Simulation summary

Cr2PdNi3P3 (chromium palladium nickel phosphide) (space group #38)
functional: HSEsol
net magnetic moment: 0.60 μB per atom

FeCd2Ag (space group P4/mmm), +3% biaxial strain in the (001) plane
functional: DFT-r2SCAN
net magnetic moment: 0.71 μB per atom

Co2RuSi2 (space group I4/mmm), +2% biaxial strain in the (001) plane, other dimensions held
functional: r2SCAN+SOC
net magnetic moment: 0.36 μB per atom

CoPd (space group P4/mmm)
functional: OFR2
net magnetic moment: 1.13 μB per atom
measured: CoPd (alloy, Fm-3m): saturation moment per atom = 1.165 μB (magnetic induction)

SrCrF6 (strontium chromium fluoride) (space group #149)
functional: DFT-r2SCAN
net magnetic moment: 0.25 μB per atom

NaLi2MoF6 (sodium lithium molybdenum fluoride) (space group #148), -1.5% uniaxial strain along [0001]
functional: LC-ωPBE
net magnetic moment: 0.30 μB per atom

V3GaO8 (vanadium gallium oxide) (space group #8), -3.6% uniaxial strain along [010]
functional: r2SCANh
net magnetic moment: 0.17 μB per atom

Ba2VO4 (barium vanadium oxide) (space group #139), +3% biaxial strain in the (100) plane
functional: DFT-HSE06
net magnetic moment: 0.14 μB per atom

MnPdNi10 intermetallic (space group #12)
functional: DFT-r2SCAN
net magnetic moment: 0.95 μB per atom

MgMnSi (magnesium manganese silicide) (space group #129)
functional: r2SCAN+rVV10
net magnetic moment: 0.78 μB per atom

Fr2Mn2Br5Cl (space group #38)
functional: r2SCAN+rVV10
remark: not the ground state
net magnetic moment: 1.00 μB per atom

Ag2CoAl3 intermetallic (space group #123)
functional: DFT-PBEsol
net magnetic moment: 0.09 μB per atom

Fe6ZnSi (iron zinc silicide) (space group #123)
functional: DFT-r2SCAN
net magnetic moment: 1.84 μB per atom

Ti2FeIr2PdAl2 (space group #115), +1% biaxial strain in the (001) plane
functional: DFT-r2SCAN
net magnetic moment: 0.10 μB per atom

Mn2InSn intermetallic (space group #123)
functional: AM05
remark: not the ground state
net magnetic moment: 1.47 μB per atom

wurtzite MnTe
functional: DFT-PBEsol
remark: not the ground state
net magnetic moment: 2.46 μB per atom